NdCoB5O10 (P21/c): theory against experiment

Volume
- calculated, r²SCAN+U: 9.2 Å³/atom
- measured: 9.17 Å³/atom (diffraction)